First-principles data

LuV6Sn6 [P6/mmm] by DFT (r2SCAN) (remark: metallic, and in good metals electrons carry most of the heat) -> electronic thermal conductivity by Wiedemann Franz at 300 K (PBEsol + spin-orbit coupling) 8.7 W/(m K), bulk over shear modulus 1.49, longitudinal sound speed 5.43 km/s, transverse sound speed 3.23 km/s, mean sound speed 3.58 km/s, Debye temperature 404 K, minimum lattice thermal conductivity 0.95 W/(m K) [expt.: Debye temperature 400 K (single crystal, calorimetric, T^3 term of low-temperature heat capacity in 20 kOe)]
PdIrCa [Imma] by DFT (r2SCAN) (remark: metallic, and in good metals electrons carry most of the heat) -> electronic thermal conductivity by Wiedemann Franz at 300 K 45 W/(m K), bulk over shear modulus 2.29, longitudinal sound speed 4.65 km/s, transverse sound speed 2.44 km/s, mean sound speed 2.73 km/s, Debye temperature 309 K, minimum lattice thermal conductivity 0.77 W/(m K)
Cu<sub>2</sub>KSe<sub>2</sub> [I4/mmm] by DFT (r2SCAN) (remark: metallic, and in good metals electrons carry most of the heat) -> electronic thermal conductivity by Wiedemann Franz at 300 K 16 W/(m K), bulk over shear modulus 2.39, longitudinal sound speed 3.43 km/s, transverse sound speed 1.78 km/s, mean sound speed 1.99 km/s, Debye temperature 213 K, minimum lattice thermal conductivity 0.50 W/(m K)
DyMgSn [I4/mmm] by DFT (r2SCAN) (remark: metallic, and in good metals electrons carry most of the heat) -> electronic thermal conductivity by Wiedemann Franz at 300 K 29 W/(m K), bulk over shear modulus 1.46, longitudinal sound speed 4.23 km/s, transverse sound speed 2.53 km/s, mean sound speed 2.80 km/s, Debye temperature 284 K, minimum lattice thermal conductivity 0.60 W/(m K)
cubic dititanium carbide by DFT (r2SCAN) (remark: metallic, and in good metals electrons carry most of the heat) -> electronic thermal conductivity by Wiedemann Franz at 300 K 27 W/(m K), bulk over shear modulus 1.85, longitudinal sound speed 7.55 km/s, transverse sound speed 4.23 km/s, mean sound speed 4.71 km/s, Debye temperature 591 K, minimum lattice thermal conductivity 1.6 W/(m K)
Ga<sub>4</sub>V<sub>2</sub>Zr [I4/mmm] by DFT (r2SCAN) (remark: metallic, and in good metals electrons carry most of the heat) -> electronic thermal conductivity by Wiedemann Franz at 300 K 19 W/(m K), bulk over shear modulus 1.32, longitudinal sound speed 5.91 km/s, transverse sound speed 3.63 km/s, mean sound speed 4.00 km/s, Debye temperature 478 K, minimum lattice thermal conductivity 1.2 W/(m K)
Y2MgAl [P4/mmm] by DFT (r2SCAN) (remark: metallic, and in good metals electrons carry most of the heat) -> electronic thermal conductivity by Wiedemann Franz at 300 K 21 W/(m K), bulk over shear modulus 1.45, longitudinal sound speed 5.33 km/s, transverse sound speed 3.19 km/s, mean sound speed 3.53 km/s, Debye temperature 359 K, minimum lattice thermal conductivity 0.76 W/(m K)
CoTi<sub>3</sub>Zr<sub>3</sub>Se<sub>2</sub> [P-62m] by DFT (r2SCAN) (remark: metallic, and in good metals electrons carry most of the heat) -> electronic thermal conductivity by Wiedemann Franz at 300 K 11 W/(m K), bulk over shear modulus 1.76, longitudinal sound speed 6.02 km/s, transverse sound speed 3.43 km/s, mean sound speed 3.81 km/s, Debye temperature 439 K, minimum lattice thermal conductivity 1.1 W/(m K)
PtRhMo<sub>2</sub> [Pmm2] by DFT (r2SCAN) (remark: metallic, and in good metals electrons carry most of the heat) -> electronic thermal conductivity by Wiedemann Franz at 300 K 63 W/(m K), bulk over shear modulus 1.83, longitudinal sound speed 6.08 km/s, transverse sound speed 3.42 km/s, mean sound speed 3.80 km/s, Debye temperature 461 K, minimum lattice thermal conductivity 1.2 W/(m K)
Zn<sub>5</sub>Pr [P6/mmm] by DFT (r2SCAN) (remark: metallic, and in good metals electrons carry most of the heat) -> electronic thermal conductivity by Wiedemann Franz at 300 K 25 W/(m K), bulk over shear modulus 2.01, longitudinal sound speed 4.38 km/s, transverse sound speed 2.39 km/s, mean sound speed 2.67 km/s, Debye temperature 307 K, minimum lattice thermal conductivity 0.76 W/(m K)
Pt<sub>3</sub>YB [P4mm] by DFT (r2SCAN) (remark: metallic, and in good metals electrons carry most of the heat) -> electronic thermal conductivity by Wiedemann Franz at 300 K 78 W/(m K), bulk over shear modulus 3.11, longitudinal sound speed 4.41 km/s, transverse sound speed 2.09 km/s, mean sound speed 2.35 km/s, Debye temperature 279 K, minimum lattice thermal conductivity 0.76 W/(m K)
AlPdEr [Pnma] by DFT (r2SCAN) (remark: metallic, and in good metals electrons carry most of the heat) -> electronic thermal conductivity by Wiedemann Franz at 300 K 27 W/(m K), bulk over shear modulus 2.97, longitudinal sound speed 4.27 km/s, transverse sound speed 2.06 km/s, mean sound speed 2.31 km/s, Debye temperature 257 K, minimum lattice thermal conductivity 0.65 W/(m K)
C40 vanadium disilicide [P6<sub>4</sub>22] by DFT (r2SCAN) (remark: metallic, and in good metals electrons carry most of the heat) -> electronic thermal conductivity by Wiedemann Franz at 300 K 15 W/(m K), bulk over shear modulus 1.16, longitudinal sound speed 9.24 km/s, transverse sound speed 5.85 km/s, mean sound speed 6.44 km/s, Debye temperature 826 K, minimum lattice thermal conductivity 2.2 W/(m K) [expt.: longitudinal speed of sound 8.757 km/s (ultrasonic), transverse speed of sound 5.535 km/s (ultrasonic), Debye temperature 660 K (calorimetric, low-temperature specific heat)]
HfZr2Ag [P4/mmm] by DFT (r2SCAN) (remark: metallic, and in good metals electrons carry most of the heat) -> electronic thermal conductivity by Wiedemann Franz at 300 K 19 W/(m K), bulk over shear modulus 2.12, longitudinal sound speed 4.35 km/s, transverse sound speed 2.34 km/s, mean sound speed 2.62 km/s, Debye temperature 281 K, minimum lattice thermal conductivity 0.65 W/(m K)
Sc3NiAl3Si2 [P-62m] by DFT (r2SCAN) (remark: metallic, and in good metals electrons carry most of the heat) -> electronic thermal conductivity by Wiedemann Franz at 300 K 25 W/(m K), bulk over shear modulus 1.33, longitudinal sound speed 7.83 km/s, transverse sound speed 4.80 km/s, mean sound speed 5.30 km/s, Debye temperature 620 K, minimum lattice thermal conductivity 1.5 W/(m K)
Zn<sub>3</sub>Cu [P6<sub>3</sub>/mmc] by DFT (r2SCAN) (remark: metallic, and in good metals electrons carry most of the heat) -> electronic thermal conductivity by Wiedemann Franz at 300 K 190 W/(m K), bulk over shear modulus 2.03, longitudinal sound speed 4.85 km/s, transverse sound speed 2.64 km/s, mean sound speed 2.95 km/s, Debye temperature 372 K, minimum lattice thermal conductivity 1.0 W/(m K)
InZnHf [P6<sub>3</sub>/mmc] by DFT (r2SCAN) (remark: metallic, and in good metals electrons carry most of the heat) -> electronic thermal conductivity by Wiedemann Franz at 300 K 27 W/(m K), bulk over shear modulus 1.66, longitudinal sound speed 4.36 km/s, transverse sound speed 2.52 km/s, mean sound speed 2.80 km/s, Debye temperature 312 K, minimum lattice thermal conductivity 0.74 W/(m K)
Ba2In3Sn [Cm] by DFT (r2SCAN) (remark: metallic, and in good metals electrons carry most of the heat) -> electronic thermal conductivity by Wiedemann Franz at 300 K 6.1 W/(m K), bulk over shear modulus 1.82, longitudinal sound speed 3.05 km/s, transverse sound speed 1.72 km/s, mean sound speed 1.91 km/s, Debye temperature 177 K, minimum lattice thermal conductivity 0.35 W/(m K)
In<sub>3</sub>Mg [Pm-3m] by DFT (r2SCAN) (remark: metallic, and in good metals electrons carry most of the heat) -> electronic thermal conductivity by Wiedemann Franz at 300 K 88 W/(m K), bulk over shear modulus 4.00, longitudinal sound speed 3.11 km/s, transverse sound speed 1.34 km/s, mean sound speed 1.52 km/s, Debye temperature 156 K, minimum lattice thermal conductivity 0.38 W/(m K)
Ti<sub>2</sub>HfC [Cmmm] by DFT (r2SCAN) (remark: metallic, and in good metals electrons carry most of the heat) -> electronic thermal conductivity by Wiedemann Franz at 300 K (PBEsol) 25 W/(m K), bulk over shear modulus 1.83, longitudinal sound speed 5.63 km/s, transverse sound speed 3.17 km/s, mean sound speed 3.52 km/s, Debye temperature 420 K, minimum lattice thermal conductivity 1.1 W/(m K)
Cu<sub>2</sub>HfP<sub>2</sub> [P-3m1] by DFT (r2SCAN) (remark: metallic, and in good metals electrons carry most of the heat) -> electronic thermal conductivity by Wiedemann Franz at 300 K 30 W/(m K), bulk over shear modulus 1.99, longitudinal sound speed 5.40 km/s, transverse sound speed 2.96 km/s, mean sound speed 3.30 km/s, Debye temperature 397 K, minimum lattice thermal conductivity 1.0 W/(m K)
Ir<sub>6</sub>Y<sub>2</sub>B [Fm-3m] by DFT (r2SCAN) (remark: metallic, and in good metals electrons carry most of the heat) -> electronic thermal conductivity by Wiedemann Franz at 300 K (PBEsol) 90 W/(m K), bulk over shear modulus 1.95, longitudinal sound speed 4.99 km/s, transverse sound speed 2.76 km/s, mean sound speed 3.07 km/s, Debye temperature 368 K, minimum lattice thermal conductivity 0.95 W/(m K)
PtZn4 [I4/m] by DFT (r2SCAN) (remark: metallic, and in good metals electrons carry most of the heat) -> electronic thermal conductivity by Wiedemann Franz at 300 K 69 W/(m K), bulk over shear modulus 2.53, longitudinal sound speed 4.36 km/s, transverse sound speed 2.22 km/s, mean sound speed 2.49 km/s, Debye temperature 307 K, minimum lattice thermal conductivity 0.84 W/(m K)
Dy2Pd2Pb [P4/mbm] by DFT (r2SCAN) (remark: metallic, and in good metals electrons carry most of the heat) -> electronic thermal conductivity by Wiedemann Franz at 300 K 27 W/(m K), bulk over shear modulus 2.83, longitudinal sound speed 3.48 km/s, transverse sound speed 1.71 km/s, mean sound speed 1.92 km/s, Debye temperature 203 K, minimum lattice thermal conductivity 0.49 W/(m K)